Crystal & Space group & Case & experimental value & Theory & Remark & Result \\
\hline
Ni$_{4}$Pd$_{5}$ & Immm & +1% uniaxial strain along [100] & - & MEAM (force field) & - & volume 13.3 Å³/atom \\
La4TiAsTe2 & P2/m & - & - & r²SCAN+rVV10 & - & magnetic moment 0.67 μB/atom \\
Sc3Fe2Au & P4/mmm & - & - & HSE06 & - & density of states within about 0.2 eV of the Fermi level 0.273 states/eV per atom \\
Hf4GaS8 & F-43m & on the lattice of Ti4GaS8 & - & r²SCAN & - & bulk modulus 112 GPa \\
Bi$_{4}$S$_{4}$Sn & C2/m & - & - & PET-OMat-S (machine-learned potential) & - & formation energy -0.15 eV/atom \\
ReNb$_{2}$WSe$_{8}$ & Pmm2, #25 & - & - & LDA & - & density of states within about 0.4 eV of the Fermi level 0.300 states/eV per atom \\
NPbScTi & P$\bar{6}$m2 & - & - & MACE-MPA-0 (machine-learned potential) & - & transverse speed of sound in a polycrystal 2.690 km/s; elastic Debye temperature 348.3 K \\
K$_{2}$MgS$_{4}$Sn & P$\bar{4}$2m & - & - & r²SCAN & - & formation energy -1.12 eV/atom \\
IrPt4Ni3 & I4/mmm & - & - & r²SCAN+rVV10 & - & magnetic moment 0.47 μB/atom \\
Ga4AlAs5 & I-4 & - & - & LDA & - & longitudinal speed of sound in a polycrystal 5.136 km/s; transverse speed of sound in a polycrystal 2.984 km/s; elastic Debye temperature 350.5 K \\
Mg$_{2}$N$_{4}$PTi & Fmm2 & - & - & MS-B86bl & - & largest spin moment on one atom 0.695 μB \\
C$_{2}$H$_{6}$Cd & P2$_{1}$/c & - & - & HSE06+D3(BJ) & doubtful: it includes the strain energy of another functional's geometry & formation energy -0.01 eV/atom \\
AsGa$_{4}$NP$_{2}$ & Cm & +3% uniaxial strain along [001] & - & PBEsol & - & energy relative to the unstrained cell 6.947 meV/atom; uniaxial stress, positive in tension 4.030 GPa \\
C6H8N10O10 & P-1 & -0.8% biaxial strain in the (010) plane & C6H8N10O10 (P-1): a = 6.713, b = 6.77, c = 8.138 Å (173 K, X-ray diffraction, on the paper's own axes) & HSE06+D3 & - & lattice constant a 6.644 Å; lattice constant b 6.793 Å; lattice constant c 8.111 Å; density 1.857 g/cm³; mean distance to the nearest neighbour 1.202 Å; shortest distance from H to its first shell of neighbours 1.021 Å \\
La$_{3}$MgO & Pmmm & - & - & r²SCAN & - & density of states within about 0.2 eV of the Fermi level 0.947 states/eV per atom; shear modulus (Hill average) 24.70 GPa; Young's modulus (Hill average) 62.52 GPa; Poisson's ratio (Hill average) 0.266; longitudinal speed of sound in a polycrystal 3.745 km/s; transverse speed of sound in a polycrystal 2.116 km/s \\
VCrB4 & Pmma & on the lattice of VWB4 & - & HSE12s & - & calculated band gap 0.00 eV \\
BrH$_{3}$Sn & Cmc2$_{1}$ & - & - & rVV10 & without LO-TO splitting & highest zone-center phonon 1910 cm-1 \\
Sn4PbTe5 & I4/mmm & - & - & PET-OMat-S (machine-learned potential) & - & formation energy -0.32 eV/atom \\
Sr3GeO & Pnma & - & - & PBEsol & - & electron effective mass 0.12 m_e \\
Y2Au3Si & Pmm2 & +0.5% biaxial strain in the (100) plane & - & PBEsol & doubtful & energy relative to the unstrained cell 0.944 meV/atom \\
Mo$_{5}$V & Cmmm & - & - & HSE06 & - & formation energy -0.09 eV/atom \\
BaCr$_{2}$GaO$_{8}$ & P$\bar{3}$ & spins ferromagnetic & - & TM & - & magnetic moment 0.08 μB/atom \\
ordered CuIn$_{0.5}$Ga$_{0.5}$S$_{2}$ & I$\bar{4}$2m & - & - & PET-OMAD-S (machine-learned potential) & - & volume 19.5 Å³/atom \\
KAgCl3 & R-3c & started as R3c & - & r²SCAN & - & formation energy -1.25 eV/atom \\
NbWRu2Ni2 & Imm2 & - & - & r²SCAN & - & formation energy 0.02 eV/atom \\
zircon-type HfO$_{4}$Si & - & -1% biaxial strain in the (001) plane & - & HSE06+BSE & - & binding energy of the lowest direct exciton 0.998 eV; energy of the lowest bright exciton 6.749 eV; refractive index at 589 nm with excitons 2.020 \\
Ba2SrAg3In9 & Fmm2 & - & - & PET-MAD-S 1.6 (machine-learned potential) & - & volume 27.8 Å³/atom \\
Mn4FePtNi4 & P4mm & +1.6% biaxial strain in the (001) plane & - & HSE06 & - & calculated band gap 0.00 eV \\
Al$_{2}$Co$_{2}$PtTi & Amm2 & - & - & PBEsol & - & volume 12.8 Å³/atom \\
CaSc2O4 & Pnma & +3% uniaxial strain along [010] & - & HSE06 & - & calculated band gap 5.21 eV \\
Hf2TaNiSi4 & Pmm2 & - & - & MS2 & - & density of states within about 0.2 eV of the Fermi level 0.506 states/eV per atom \\
MgAg2SiTe4 & I-42m & - & - & PBEsol & without LO-TO splitting & highest zone-center phonon 348 cm-1 \\